First-principles data

## orthorhombic I (Cmce), on the r2SCAN+rVV10 structure
DFT-HSE06 results
calculated smallest valence-to-conduction band separation at the same k-point: 1.97 eV
lab value: band gap 1.25 eV

## NaGe3P3 (Pmc21), on the r2SCAN structure
G0W0@r2SCAN, plus r2SCAN's shift by spin-orbit coupling results
calculated smallest valence-to-conduction band separation at the same k-point: 2.28 eV

## zincblende boron monophosphide (F-43m)
DFT-PBE results
calculated smallest valence-to-conduction band separation at the same k-point: 3.39 eV
lab value: BP (F-43m): smallest direct gap 4.25 eV (film, photo- and electroreflectance)

## tantalum(IV) chloride (TaCl4) (C2/m)
r2SCAN, corrected for spin-orbit coupling results
calculated smallest valence-to-conduction band separation at the same k-point: 1.44 eV